Calculated properties

compound  symmetry  case  functional  remark  result  experiment
ZrS₂ (zirconium(IV) sulfide)  -  neutral vacant zirconium site in a sheet, 36-atom host supercell  LDA  -  ionization potential 6.48 eV  -
Cd₃S₂Se  #8  arsenic on the selenium site (site 1 of 2), 1 of 6 replaced  r²SCAN+D3(BJ)-ATM  -  substitutional energy 2.36 eV  -
Ce (cerium metal)  #225  -  PBE  -  near-Fermi-level density of states (DOS, window half-width ≈ 0.4 eV) 2.548 states/eV per atom  -
TaMoS₃Se  #156  -  r²SCAN+D3(BJ)  -  near-Fermi-level density of states (DOS, window half-width ≈ 0.4 eV) 0.324 states/eV per atom  -
In₃P₂As  #156  -  PBEsol  -  calculated E_LUMO − E_HOMO 0.173 eV  -
ordered Ba₀.₅Sr₀.₅TiO₃  #107  -  PBEsol+U  doubtful  cell volume per atom 12.4 Å3/atom  -
TiTaC₂(112̄0) surface  #166  film 6.2 angstroms in thickness  PBEsol  -  surface energy 3.84 J/m^2  -
InP (indium(III) phosphide)  -  (1 1 0) surface, film 10.5 angstroms in thickness  LAK  -  ionization potential 5.59 eV  ionisation energy 5.69 eV ((110) face, photoelectric threshold)
ordered RuSbTe₀.₅S₀.₅  #4  -  PBE  -  shortest interatomic distance d_min 2.392 Å  -
ordered Al₁.₅Ga₀.₅O₃  #8  neutral vacant aluminum site (site 1 of 3), 30-atom host supercell  r²SCAN+D3(BJ)-ATM  -  net μ_spin per cell 3 μB; largest local magnetic moment (spin contribution) 0.592 μB  -
HfGeZr₂S₈  #111  neutral vacant sulfur site (3-fold site), 24-atom host supercell  LAK  -  calculated maximum gap around the Fermi energy 1.148 eV; calculated E_LUMO − E_HOMO 1.148 eV  -
Zn₆SSe₅  #156  phosphorus on the sulfur site, 1 of 4 replaced  PET-OMat-S (machine-learned potential)  -  substitutional energy 1.48 eV  -
BN (boron nitride)  #42  nanosheet, 1 layer thick  rev-vdW-DF2  -  ionization potential 5.97 eV  -
4H-germanium(0001) surface  -  H-terminated 13.4 Å slab  PBEsol  -  ionization potential 4.32 eV  -
Pb (metallic lead)  #225  -  PBEsol  -  directionally averaged bare plasma frequency 9.492 eV; direction-averaged resistivity scaling figure of merit (ρ0λ) 7.947 10⁻¹⁶ Ω m²  plasma energy 7.36 eV (Drude fit by eye to infrared optical constants)
monoclinic Ga2S3  Cc  (010) surface, 9.5 Å film  PET-OMAD-S (machine-learned potential)  -  surface energy 0.48 J/m^2  -
ordered GaTe₀.₅Se₀.₅  -  nanosheet  HSE06+D3(BJ)  -  ionization potential 5.74 eV  -
TaMo₂ReS₈  #25  neutral molybdenum self-interstitial, 24-atom host supercell  HSE06  doubtful  net μ_spin per cell 0.000 μB  -
Ir (iridium)  -  thin film exposing the (001) face, about 10 Å thick, with cobalt in place of the outermost iridium  PBEsol  -  mean distance to the closest neighbouring atom 2.542 Å; separation of the outermost nuclei along the surface normal 7.085 Å; first-neighbor distance from a substitutional site to the film's host atoms 2.501 Å  -
Nb₅Se₂S₂  #12  -  PET-MAD-S 1.6 (machine-learned potential)  -  formation enthalpy -0.92 eV atom⁻¹  -
Sc2InN3  C2/m  -  MACE-MPA-0 (machine-learned potential)  -  cell volume per atom 11.9 Å3/atom  -
Pd₂Co₃NiO₆  #12  -  PET-OMat-S (machine-learned potential)  -  cell volume per atom 10.4 Å3/atom  -
Co₂CuAg  #187  gold on the cobalt site (next to 6 Co and 6 Cu), Au doping level: 25%  PBE+rVV10L  doubtful  net μ_spin per cell 4.95 μB  -
ordered Si₀.₅Ge₁.₅N₂O  #1  -  LDA  doubtful  hole effective mass (harmonic mean over directions) 2.008 m_e  -
MnFe₂Si  #225  -  PBEsol  -  near-Fermi-level density of states (DOS, window half-width ≈ 0.2 eV) 1.002 states/eV per atom; ⟨vF⟩ 1.349 10⁵ m/s; spin polarization near EF 97.77 %; largest local magnetic moment (spin contribution) 2.374 μB  -
AuAlGa  #216  -  PET-MAD-S 1.6 (machine-learned potential)  -  formation enthalpy -0.35 eV atom⁻¹  -
TaW2Ge2Si4  Cm  (010) surface, 6.9 Å film  PBEsol  -  near-Fermi-level density of states (DOS, window half-width ≈ 0.2 eV) 0.700 states/eV per atom  -
Sn₃N₄ (tin(IV) nitride)  #159  carbon on the nitrogen site (site 4 of 4), 1 of 16 replaced  PBEsol  -  a-axis length 9.138 Å; unit-cell edge length c 6.577 Å; ⟨dNN⟩ (dopant site, 3-fold coordination) 2.104 Å; change in cell volume per atom 0.514 %  -
Ge₇Si₅  #156  neutral vacant silicon site (site 4 of 5), in the silicon-rich limit, using a cell of 48 atoms  PBEsol  doubtful  E_f 2.11 eV  -
bcc elemental iron  -  substitutional nickel atom, 1 of 32 replaced  PBEsol  doubtful  net μ_spin per cell 67.7 μB  -
rh-indium sesquioxide  -  molybdenum on the indium site, 1 of 16 replaced  r²SCAN+rVV10  -  net μ_spin per cell 2.926 μB; largest local magnetic moment (spin contribution) 1.646 μB  -
ordered In₀.₇₅Ga₀.₂₅Se₀.₃₇₅S₀.₆₂₅  -  nanosheet  PBEsol  doubtful  ionization potential 6.26 eV  -